Calculated properties

Q: What does r2SCAN+U give for Cu3VO4 (I-42m)?
A: The calculated energy gap is 1.12 eV.
In experiments on it, the optical gap is 1.17 eV (roughly, at an unstated temperature, by diffuse reflectance, on a powder).

Task: estimate the PBEsol result for Ge4 Ni17 Si3 Ti6 (I4mm).
Answer: shear modulus μ 88 GPa and Young's modulus E 231 GPa

Q: What does HSE06 give for Ga1 Rb1 S4 Zn2 (C2/c)?
A: The calculated energy gap is 3.52 eV.

Task: estimate the r²SCAN result for Li2 O5 Sc2 Sr3 Te2 (I4/mmm).
Answer: B0 74 GPa